Computed values

crystal; space group; system; functional; remark; result; lab value
BrIRb₂; No. 123; (110) facet, 14.2 Å thin film; HSE06@PBE; -; computed bandgap 5.0 eV; -
Al2PAs; R3m; (11-20) surface, 7.9 Å film; r²SCAN; -; valence band maximum below the vacuum level 5.8 eV; -
Al₅Mo; No. 15; Sn_Al (next to 10 Al and 2 Mo), 1 out of 30; GGA-PBE; -; density of states within about 0.4 eV of the Fermi energy 0.292 states/eV per atom; -
Ti2CGe MAX phase; P63/mmc; Mo substituting for Ti, 1 in 16; GGA-PBEsol; -; density of states within about 0.4 eV of the Fermi energy 0.443 states/eV per atom; -
Sc4SeTe5; Cm; sheet, 2 layers; rev-vdW-DF2; -; electron affinity 5.1 eV; -
Ge₇Si₅; No. 8; -; rSCAN; doubtful: it includes the strain energy of another functional's geometry; ΔEf 0.0 eV atom⁻¹; -
AlIn₄P₅; No. 8; -; DFT-LDA; -; "computed widest gap in the density of states around EF 0.876 eV; computed energy separation between the highest filled and lowest empty states 0.876 eV"; Al0.2In0.8P (P63mc): band gap 1.8 eV (nanostructure, 300 K, broad cathodoluminescence peak assigned to the shell)
Ge₃Sn; No. 186; -; WC; -; density of states within about 0.4 eV of the Fermi energy 0.086 states/eV per atom; -